Computed values

1. Rh2O3(II): r2SCAN BTE-calculated LTC along the a axis at 300 K using r2SCAN 44.01 W m⁻¹ K⁻¹, lattice thermal cond. κ_latt ∥ b (T = 300 K, r2SCAN, Boltzmann eq.) 51.94 W m⁻¹ K⁻¹, κph ∥ c (300 K, BTE, r2SCAN) 50.21 W m⁻¹ K⁻¹, phonon MFP at 50% of cumulative κL at 300 K from the Boltzmann transport equation with r2SCAN 125.5 nm, average LTC at 300 K excluding isotope scattering, from r2SCAN Boltzmann transport calculations 48.81 W m⁻¹ K⁻¹, fractional four-phonon contribution to the inverse lifetime of heat-carrying phonons at 300 K from Boltzmann transport theory at the r2SCAN level 2.0 %
2. chalcopyrite CuBSe2 [I-42d]: r2SCAN BTE-calculated LTC along the a axis at 300 K using r2SCAN 6.92 W m⁻¹ K⁻¹, lattice thermal cond. κ_latt ∥ b (T = 300 K, r2SCAN, Boltzmann eq.) 6.92 W m⁻¹ K⁻¹, κph ∥ c (300 K, BTE, r2SCAN) 7.93 W m⁻¹ K⁻¹, phonon MFP at 50% of cumulative κL at 300 K from the Boltzmann transport equation with r2SCAN 100.3 nm, average LTC at 300 K excluding isotope scattering, from r2SCAN Boltzmann transport calculations 7.52 W m⁻¹ K⁻¹, fractional four-phonon contribution to the inverse lifetime of heat-carrying phonons at 300 K from Boltzmann transport theory at the r2SCAN level 6.5 %
3. SrTiTeO6 [P312]: r2SCAN BTE-calculated LTC along the a axis at 300 K using r2SCAN 6.93 W m⁻¹ K⁻¹, lattice thermal cond. κ_latt ∥ b (T = 300 K, r2SCAN, Boltzmann eq.) 6.93 W m⁻¹ K⁻¹, κph ∥ c (300 K, BTE, r2SCAN) 4.05 W m⁻¹ K⁻¹, phonon MFP at 50% of cumulative κL at 300 K from the Boltzmann transport equation with r2SCAN 27.4 nm, average LTC at 300 K excluding isotope scattering, from r2SCAN Boltzmann transport calculations 6.01 W m⁻¹ K⁻¹, fractional four-phonon contribution to the inverse lifetime of heat-carrying phonons at 300 K from Boltzmann transport theory at the r2SCAN level 5.0 %
4. Ba2BiInS5 [Cmc2_1]: r2SCAN BTE-calculated LTC along the a axis at 300 K using r2SCAN 2.35 W m⁻¹ K⁻¹, lattice thermal cond. κ_latt ∥ b (T = 300 K, r2SCAN, Boltzmann eq.) 0.82 W m⁻¹ K⁻¹, κph ∥ c (300 K, BTE, r2SCAN) 0.93 W m⁻¹ K⁻¹, phonon MFP at 50% of cumulative κL at 300 K from the Boltzmann transport equation with r2SCAN 16.7 nm, average LTC at 300 K excluding isotope scattering, from r2SCAN Boltzmann transport calculations 1.37 W m⁻¹ K⁻¹, fractional four-phonon contribution to the inverse lifetime of heat-carrying phonons at 300 K from Boltzmann transport theory at the r2SCAN level 10.6 %
5. Ga2TeSe2 [I4_1md]: r2SCAN+rVV10 BTE-calculated LTC along the a axis at 300 K using r2SCAN 3.14 W m⁻¹ K⁻¹, lattice thermal cond. κ_latt ∥ b (T = 300 K, r2SCAN, Boltzmann eq.) 3.14 W m⁻¹ K⁻¹, κph ∥ c (300 K, BTE, r2SCAN) 3.01 W m⁻¹ K⁻¹, phonon MFP at 50% of cumulative κL at 300 K from the Boltzmann transport equation with r2SCAN 97.9 nm, average LTC at 300 K excluding isotope scattering, from r2SCAN Boltzmann transport calculations 3.15 W m⁻¹ K⁻¹, fractional four-phonon contribution to the inverse lifetime of heat-carrying phonons at 300 K from Boltzmann transport theory at the r2SCAN level 14.0 %
6. normal spinel MgAl2O4: r2SCAN BTE-calculated LTC along the a axis at 300 K using r2SCAN 35.72 W m⁻¹ K⁻¹, lattice thermal cond. κ_latt ∥ b (T = 300 K, r2SCAN, Boltzmann eq.) 35.72 W m⁻¹ K⁻¹, κph ∥ c (300 K, BTE, r2SCAN) 35.72 W m⁻¹ K⁻¹, phonon MFP at 50% of cumulative κL at 300 K from the Boltzmann transport equation with r2SCAN 87.5 nm, average LTC at 300 K excluding isotope scattering, from r2SCAN Boltzmann transport calculations 36.29 W m⁻¹ K⁻¹, fractional four-phonon contribution to the inverse lifetime of heat-carrying phonons at 300 K from Boltzmann transport theory at the r2SCAN level 2.6 %; vs measured: thermal conductivity 15 W/(m K) (ceramic)
7. zinc-blende MgS: r2SCAN+rVV10 BTE-calculated LTC along the a axis at 300 K using r2SCAN 41.91 W m⁻¹ K⁻¹, lattice thermal cond. κ_latt ∥ b (T = 300 K, r2SCAN, Boltzmann eq.) 41.91 W m⁻¹ K⁻¹, κph ∥ c (300 K, BTE, r2SCAN) 41.91 W m⁻¹ K⁻¹, phonon MFP at 50% of cumulative κL at 300 K from the Boltzmann transport equation with r2SCAN 61.8 nm, average LTC at 300 K excluding isotope scattering, from r2SCAN Boltzmann transport calculations 44.27 W m⁻¹ K⁻¹, fractional four-phonon contribution to the inverse lifetime of heat-carrying phonons at 300 K from Boltzmann transport theory at the r2SCAN level 12.0 %
8. β-Al2TiO5: r2SCAN BTE-calculated LTC along the a axis at 300 K using r2SCAN 11.51 W m⁻¹ K⁻¹, lattice thermal cond. κ_latt ∥ b (T = 300 K, r2SCAN, Boltzmann eq.) 13.25 W m⁻¹ K⁻¹, κph ∥ c (300 K, BTE, r2SCAN) 12.41 W m⁻¹ K⁻¹, phonon MFP at 50% of cumulative κL at 300 K from the Boltzmann transport equation with r2SCAN 89.3 nm, average LTC at 300 K excluding isotope scattering, from r2SCAN Boltzmann transport calculations 12.42 W m⁻¹ K⁻¹, fractional four-phonon contribution to the inverse lifetime of heat-carrying phonons at 300 K from Boltzmann transport theory at the r2SCAN level 8.6 %; vs measured: thermal conductivity 2 W/(m K) (orthorhombic, ceramic, 293 K)
9. Sc2Si2O7 [P2_1/c]: r2SCAN BTE-calculated LTC along the a axis at 300 K using r2SCAN 7.99 W m⁻¹ K⁻¹, lattice thermal cond. κ_latt ∥ b (T = 300 K, r2SCAN, Boltzmann eq.) 7.46 W m⁻¹ K⁻¹, κph ∥ c (300 K, BTE, r2SCAN) 8.20 W m⁻¹ K⁻¹, phonon MFP at 50% of cumulative κL at 300 K from the Boltzmann transport equation with r2SCAN 53.5 nm, average LTC at 300 K excluding isotope scattering, from r2SCAN Boltzmann transport calculations 7.94 W m⁻¹ K⁻¹, fractional four-phonon contribution to the inverse lifetime of heat-carrying phonons at 300 K from Boltzmann transport theory at the r2SCAN level 9.0 %; vs measured: Sc2Si2O7 (C2/m): thermal conductivity 9.3 W/(m K) (polycrystal, 295 K, steady-state thermoreflectance)
10. PtSeS [P3m1]: r2SCAN+D4 BTE-calculated LTC along the a axis at 300 K using r2SCAN 85.78 W m⁻¹ K⁻¹, lattice thermal cond. κ_latt ∥ b (T = 300 K, r2SCAN, Boltzmann eq.) 85.78 W m⁻¹ K⁻¹, κph ∥ c (300 K, BTE, r2SCAN) 3.47 W m⁻¹ K⁻¹, fractional four-phonon contribution to the inverse lifetime of heat-carrying phonons at 300 K from Boltzmann transport theory at the r2SCAN level 3.8 %, phonon MFP at 50% of cumulative κL at 300 K from the Boltzmann transport equation with r2SCAN 156.2 nm, average LTC at 300 K excluding isotope scattering, from r2SCAN Boltzmann transport calculations 61.23 W m⁻¹ K⁻¹
11. NdAsO4 [I4_1/a]: r2SCAN BTE-calculated LTC along the a axis at 300 K using r2SCAN 9.42 W m⁻¹ K⁻¹, lattice thermal cond. κ_latt ∥ b (T = 300 K, r2SCAN, Boltzmann eq.) 9.42 W m⁻¹ K⁻¹, κph ∥ c (300 K, BTE, r2SCAN) 6.83 W m⁻¹ K⁻¹, phonon MFP at 50% of cumulative κL at 300 K from the Boltzmann transport equation with r2SCAN 41.9 nm, average LTC at 300 K excluding isotope scattering, from r2SCAN Boltzmann transport calculations 8.65 W m⁻¹ K⁻¹, fractional four-phonon contribution to the inverse lifetime of heat-carrying phonons at 300 K from Boltzmann transport theory at the r2SCAN level 2.8 %
12. In4Te3 [Pnnm]: r2SCAN+rVV10 BTE-calculated LTC along the a axis at 300 K using r2SCAN 0.61 W m⁻¹ K⁻¹, lattice thermal cond. κ_latt ∥ b (T = 300 K, r2SCAN, Boltzmann eq.) 0.49 W m⁻¹ K⁻¹, κph ∥ c (300 K, BTE, r2SCAN) 0.91 W m⁻¹ K⁻¹, phonon MFP at 50% of cumulative κL at 300 K from the Boltzmann transport equation with r2SCAN 29.5 nm, average LTC at 300 K excluding isotope scattering, from r2SCAN Boltzmann transport calculations 0.67 W m⁻¹ K⁻¹, fractional four-phonon contribution to the inverse lifetime of heat-carrying phonons at 300 K from Boltzmann transport theory at the r2SCAN level 16.8 %
13. In2SnSe [I-42d]: r2SCAN+rVV10 (remark: without scattering by electrons) BTE-calculated LTC along the a axis at 300 K using r2SCAN 4.07 W m⁻¹ K⁻¹, lattice thermal cond. κ_latt ∥ b (T = 300 K, r2SCAN, Boltzmann eq.) 4.07 W m⁻¹ K⁻¹, κph ∥ c (300 K, BTE, r2SCAN) 3.70 W m⁻¹ K⁻¹, average LTC at 300 K excluding isotope scattering, from r2SCAN Boltzmann transport calculations 3.97 W m⁻¹ K⁻¹, r2SCAN-BTE phonon thermal conductivity at 300 K, maximised over all directions 4.07 W m⁻¹ K⁻¹
14. ScHBr2 [P63/mmc]: r2SCAN+rVV10 BTE-calculated LTC along the a axis at 300 K using r2SCAN 15.48 W m⁻¹ K⁻¹, lattice thermal cond. κ_latt ∥ b (T = 300 K, r2SCAN, Boltzmann eq.) 15.48 W m⁻¹ K⁻¹, κph ∥ c (300 K, BTE, r2SCAN) 1.15 W m⁻¹ K⁻¹, phonon MFP at 50% of cumulative κL at 300 K from the Boltzmann transport equation with r2SCAN 42.4 nm, average LTC at 300 K excluding isotope scattering, from r2SCAN Boltzmann transport calculations 10.82 W m⁻¹ K⁻¹, fractional four-phonon contribution to the inverse lifetime of heat-carrying phonons at 300 K from Boltzmann transport theory at the r2SCAN level 5.0 %
15. Cu2Al2Te3Se [C2]: r2SCAN BTE-calculated LTC along the a axis at 300 K using r2SCAN 8.03 W m⁻¹ K⁻¹, lattice thermal cond. κ_latt ∥ b (T = 300 K, r2SCAN, Boltzmann eq.) 7.08 W m⁻¹ K⁻¹, κph ∥ c (300 K, BTE, r2SCAN) 7.81 W m⁻¹ K⁻¹, phonon MFP at 50% of cumulative κL at 300 K from the Boltzmann transport equation with r2SCAN 155.6 nm, average LTC at 300 K excluding isotope scattering, from r2SCAN Boltzmann transport calculations 7.79 W m⁻¹ K⁻¹, fractional four-phonon contribution to the inverse lifetime of heat-carrying phonons at 300 K from Boltzmann transport theory at the r2SCAN level 13.5 %
16. Sm4PdO7 [P-1]: r2SCAN BTE-calculated LTC along the a axis at 300 K using r2SCAN 4.14 W m⁻¹ K⁻¹, lattice thermal cond. κ_latt ∥ b (T = 300 K, r2SCAN, Boltzmann eq.) 3.53 W m⁻¹ K⁻¹, κph ∥ c (300 K, BTE, r2SCAN) 4.15 W m⁻¹ K⁻¹, phonon MFP at 50% of cumulative κL at 300 K from the Boltzmann transport equation with r2SCAN 60.2 nm, average LTC at 300 K excluding isotope scattering, from r2SCAN Boltzmann transport calculations 3.99 W m⁻¹ K⁻¹, fractional four-phonon contribution to the inverse lifetime of heat-carrying phonons at 300 K from Boltzmann transport theory at the r2SCAN level 6.9 %
17. Al7BN8 [Cm]: r2SCAN BTE-calculated LTC along the a axis at 300 K using r2SCAN 51.18 W m⁻¹ K⁻¹, lattice thermal cond. κ_latt ∥ b (T = 300 K, r2SCAN, Boltzmann eq.) 47.60 W m⁻¹ K⁻¹, κph ∥ c (300 K, BTE, r2SCAN) 47.37 W m⁻¹ K⁻¹, phonon MFP at 50% of cumulative κL at 300 K from the Boltzmann transport equation with r2SCAN 133.2 nm, average LTC at 300 K excluding isotope scattering, from r2SCAN Boltzmann transport calculations 51.01 W m⁻¹ K⁻¹, fractional four-phonon contribution to the inverse lifetime of heat-carrying phonons at 300 K from Boltzmann transport theory at the r2SCAN level 3.0 %
18. KCuTe [P6_3/mmc]: r2SCAN BTE-calculated LTC along the a axis at 300 K using r2SCAN 3.69 W m⁻¹ K⁻¹, lattice thermal cond. κ_latt ∥ b (T = 300 K, r2SCAN, Boltzmann eq.) 3.69 W m⁻¹ K⁻¹, κph ∥ c (300 K, BTE, r2SCAN) 1.11 W m⁻¹ K⁻¹, phonon MFP at 50% of cumulative κL at 300 K from the Boltzmann transport equation with r2SCAN 24.1 nm, average LTC at 300 K excluding isotope scattering, from r2SCAN Boltzmann transport calculations 2.87 W m⁻¹ K⁻¹, fractional four-phonon contribution to the inverse lifetime of heat-carrying phonons at 300 K from Boltzmann transport theory at the r2SCAN level 14.0 %
19. Aurivillius-phase SrBi2Ta2O9 [Cmc21]: r2SCAN BTE-calculated LTC along the a axis at 300 K using r2SCAN 0.86 W m⁻¹ K⁻¹, lattice thermal cond. κ_latt ∥ b (T = 300 K, r2SCAN, Boltzmann eq.) 2.06 W m⁻¹ K⁻¹, κph ∥ c (300 K, BTE, r2SCAN) 2.08 W m⁻¹ K⁻¹, phonon MFP at 50% of cumulative κL at 300 K from the Boltzmann transport equation with r2SCAN 1.5 nm, average LTC at 300 K excluding isotope scattering, from r2SCAN Boltzmann transport calculations 1.67 W m⁻¹ K⁻¹, fractional four-phonon contribution to the inverse lifetime of heat-carrying phonons at 300 K from Boltzmann transport theory at the r2SCAN level 14.0 %
20. Cd4Se3S [Pmn2_1]: r2SCAN+rVV10 BTE-calculated LTC along the a axis at 300 K using r2SCAN 4.41 W m⁻¹ K⁻¹, lattice thermal cond. κ_latt ∥ b (T = 300 K, r2SCAN, Boltzmann eq.) 4.63 W m⁻¹ K⁻¹, κph ∥ c (300 K, BTE, r2SCAN) 4.96 W m⁻¹ K⁻¹, phonon MFP at 50% of cumulative κL at 300 K from the Boltzmann transport equation with r2SCAN 152.2 nm, average LTC at 300 K excluding isotope scattering, from r2SCAN Boltzmann transport calculations 4.74 W m⁻¹ K⁻¹, fractional four-phonon contribution to the inverse lifetime of heat-carrying phonons at 300 K from Boltzmann transport theory at the r2SCAN level 40.5 %
21. Bi2Te2S [R-3m]: r2SCAN+rVV10 BTE-calculated LTC along the a axis at 300 K using r2SCAN 2.73 W m⁻¹ K⁻¹, lattice thermal cond. κ_latt ∥ b (T = 300 K, r2SCAN, Boltzmann eq.) 2.73 W m⁻¹ K⁻¹, κph ∥ c (300 K, BTE, r2SCAN) 0.79 W m⁻¹ K⁻¹, phonon MFP at 50% of cumulative κL at 300 K from the Boltzmann transport equation with r2SCAN 33.4 nm, average LTC at 300 K excluding isotope scattering, from r2SCAN Boltzmann transport calculations 2.09 W m⁻¹ K⁻¹, fractional four-phonon contribution to the inverse lifetime of heat-carrying phonons at 300 K from Boltzmann transport theory at the r2SCAN level 10.0 %
22. ZnRh2O4 [Fd-3m]: r2SCAN BTE-calculated LTC along the a axis at 300 K using r2SCAN 52.40 W m⁻¹ K⁻¹, lattice thermal cond. κ_latt ∥ b (T = 300 K, r2SCAN, Boltzmann eq.) 52.40 W m⁻¹ K⁻¹, κph ∥ c (300 K, BTE, r2SCAN) 52.40 W m⁻¹ K⁻¹, phonon MFP at 50% of cumulative κL at 300 K from the Boltzmann transport equation with r2SCAN 181.8 nm, average LTC at 300 K excluding isotope scattering, from r2SCAN Boltzmann transport calculations 54.58 W m⁻¹ K⁻¹, fractional four-phonon contribution to the inverse lifetime of heat-carrying phonons at 300 K from Boltzmann transport theory at the r2SCAN level 6.6 %
23. 4H-SiC [P63mc]: r2SCAN BTE-calculated LTC along the a axis at 300 K using r2SCAN 429.60 W m⁻¹ K⁻¹, lattice thermal cond. κ_latt ∥ b (T = 300 K, r2SCAN, Boltzmann eq.) 429.60 W m⁻¹ K⁻¹, κph ∥ c (300 K, BTE, r2SCAN) 341.73 W m⁻¹ K⁻¹, phonon MFP at 50% of cumulative κL at 300 K from the Boltzmann transport equation with r2SCAN 726.6 nm, average LTC at 300 K excluding isotope scattering, from r2SCAN Boltzmann transport calculations 451.45 W m⁻¹ K⁻¹, fractional four-phonon contribution to the inverse lifetime of heat-carrying phonons at 300 K from Boltzmann transport theory at the r2SCAN level 1.1 %; vs measured: thermal conductivity 4.8 W/(cm K) (4H, single crystal, 5e+15 carriers per cm³, in the basal plane, 298 K, n-type, steady-state temperature difference), thermal conductivity 324 W/(m K) (4H, single crystal, along c, 300 K, semi-insulating)
24. Lu3BO6 [Cmc2_1]: r2SCAN BTE-calculated LTC along the a axis at 300 K using r2SCAN 4.84 W m⁻¹ K⁻¹, lattice thermal cond. κ_latt ∥ b (T = 300 K, r2SCAN, Boltzmann eq.) 3.27 W m⁻¹ K⁻¹, κph ∥ c (300 K, BTE, r2SCAN) 7.85 W m⁻¹ K⁻¹, phonon MFP at 50% of cumulative κL at 300 K from the Boltzmann transport equation with r2SCAN 57.1 nm, average LTC at 300 K excluding isotope scattering, from r2SCAN Boltzmann transport calculations 5.34 W m⁻¹ K⁻¹, fractional four-phonon contribution to the inverse lifetime of heat-carrying phonons at 300 K from Boltzmann transport theory at the r2SCAN level 7.4 %
25. HfW2O8 [C2/c]: r2SCAN BTE-calculated LTC along the a axis at 300 K using r2SCAN 2.43 W m⁻¹ K⁻¹, lattice thermal cond. κ_latt ∥ b (T = 300 K, r2SCAN, Boltzmann eq.) 1.96 W m⁻¹ K⁻¹, κph ∥ c (300 K, BTE, r2SCAN) 2.63 W m⁻¹ K⁻¹, phonon MFP at 50% of cumulative κL at 300 K from the Boltzmann transport equation with r2SCAN 5.9 nm, average LTC at 300 K excluding isotope scattering, from r2SCAN Boltzmann transport calculations 2.37 W m⁻¹ K⁻¹, fractional four-phonon contribution to the inverse lifetime of heat-carrying phonons at 300 K from Boltzmann transport theory at the r2SCAN level 12.8 %
26. ZnCN2 [I-42d]: r2SCAN BTE-calculated LTC along the a axis at 300 K using r2SCAN 5.36 W m⁻¹ K⁻¹, lattice thermal cond. κ_latt ∥ b (T = 300 K, r2SCAN, Boltzmann eq.) 5.36 W m⁻¹ K⁻¹, κph ∥ c (300 K, BTE, r2SCAN) 6.47 W m⁻¹ K⁻¹, phonon MFP at 50% of cumulative κL at 300 K from the Boltzmann transport equation with r2SCAN 37.0 nm, average LTC at 300 K excluding isotope scattering, from r2SCAN Boltzmann transport calculations 5.82 W m⁻¹ K⁻¹, fractional four-phonon contribution to the inverse lifetime of heat-carrying phonons at 300 K from Boltzmann transport theory at the r2SCAN level 35.9 %
27. rhombohedral LaAlO3 [R-3c]: r2SCAN BTE-calculated LTC along the a axis at 300 K using r2SCAN 9.01 W m⁻¹ K⁻¹, lattice thermal cond. κ_latt ∥ b (T = 300 K, r2SCAN, Boltzmann eq.) 9.01 W m⁻¹ K⁻¹, κph ∥ c (300 K, BTE, r2SCAN) 11.26 W m⁻¹ K⁻¹, phonon MFP at 50% of cumulative κL at 300 K from the Boltzmann transport equation with r2SCAN 4.1 nm, average LTC at 300 K excluding isotope scattering, from r2SCAN Boltzmann transport calculations 9.77 W m⁻¹ K⁻¹, fractional four-phonon contribution to the inverse lifetime of heat-carrying phonons at 300 K from Boltzmann transport theory at the r2SCAN level 11.0 %; vs measured: thermal conductivity 9 W/(m K) (295 K)
28. Ga4Sb3P [I-42m]: r2SCAN+rVV10 BTE-calculated LTC along the a axis at 300 K using r2SCAN 21.06 W m⁻¹ K⁻¹, lattice thermal cond. κ_latt ∥ b (T = 300 K, r2SCAN, Boltzmann eq.) 21.06 W m⁻¹ K⁻¹, κph ∥ c (300 K, BTE, r2SCAN) 17.64 W m⁻¹ K⁻¹, phonon MFP at 50% of cumulative κL at 300 K from the Boltzmann transport equation with r2SCAN 226.2 nm, average LTC at 300 K excluding isotope scattering, from r2SCAN Boltzmann transport calculations 20.39 W m⁻¹ K⁻¹, fractional four-phonon contribution to the inverse lifetime of heat-carrying phonons at 300 K from Boltzmann transport theory at the r2SCAN level 13.0 %
29. corundum-type Mg4Nb2O9: r2SCAN BTE-calculated LTC along the a axis at 300 K using r2SCAN 7.43 W m⁻¹ K⁻¹, lattice thermal cond. κ_latt ∥ b (T = 300 K, r2SCAN, Boltzmann eq.) 7.43 W m⁻¹ K⁻¹, κph ∥ c (300 K, BTE, r2SCAN) 7.99 W m⁻¹ K⁻¹, phonon MFP at 50% of cumulative κL at 300 K from the Boltzmann transport equation with r2SCAN 49.0 nm, average LTC at 300 K excluding isotope scattering, from r2SCAN Boltzmann transport calculations 7.68 W m⁻¹ K⁻¹, fractional four-phonon contribution to the inverse lifetime of heat-carrying phonons at 300 K from Boltzmann transport theory at the r2SCAN level 5.0 %
30. rhombohedral Al4C3 [R-3m]: r2SCAN+rVV10 BTE-calculated LTC along the a axis at 300 K using r2SCAN 29.50 W m⁻¹ K⁻¹, lattice thermal cond. κ_latt ∥ b (T = 300 K, r2SCAN, Boltzmann eq.) 29.50 W m⁻¹ K⁻¹, κph ∥ c (300 K, BTE, r2SCAN) 28.79 W m⁻¹ K⁻¹, phonon MFP at 50% of cumulative κL at 300 K from the Boltzmann transport equation with r2SCAN 56.3 nm, average LTC at 300 K excluding isotope scattering, from r2SCAN Boltzmann transport calculations 29.32 W m⁻¹ K⁻¹, fractional four-phonon contribution to the inverse lifetime of heat-carrying phonons at 300 K from Boltzmann transport theory at the r2SCAN level 4.0 %
31. In2O3 [Pbcn]: r2SCAN BTE-calculated LTC along the a axis at 300 K using r2SCAN 11.70 W m⁻¹ K⁻¹, lattice thermal cond. κ_latt ∥ b (T = 300 K, r2SCAN, Boltzmann eq.) 11.97 W m⁻¹ K⁻¹, κph ∥ c (300 K, BTE, r2SCAN) 11.80 W m⁻¹ K⁻¹, phonon MFP at 50% of cumulative κL at 300 K from the Boltzmann transport equation with r2SCAN 87.7 nm, average LTC at 300 K excluding isotope scattering, from r2SCAN Boltzmann transport calculations 11.84 W m⁻¹ K⁻¹, fractional four-phonon contribution to the inverse lifetime of heat-carrying phonons at 300 K from Boltzmann transport theory at the r2SCAN level 3.8 %; vs measured: In2O3 (Ia-3): thermal conductivity 15 W/(m K) (single crystal, 300 K)
32. BiTiRuO6 [P312]: r2SCAN (remark: without scattering by spins) BTE-calculated LTC along the a axis at 300 K using r2SCAN 3.05 W m⁻¹ K⁻¹, lattice thermal cond. κ_latt ∥ b (T = 300 K, r2SCAN, Boltzmann eq.) 3.05 W m⁻¹ K⁻¹, κph ∥ c (300 K, BTE, r2SCAN) 2.30 W m⁻¹ K⁻¹, average LTC at 300 K excluding isotope scattering, from r2SCAN Boltzmann transport calculations 2.80 W m⁻¹ K⁻¹, r2SCAN-BTE phonon thermal conductivity at 300 K, maximised over all directions 3.05 W m⁻¹ K⁻¹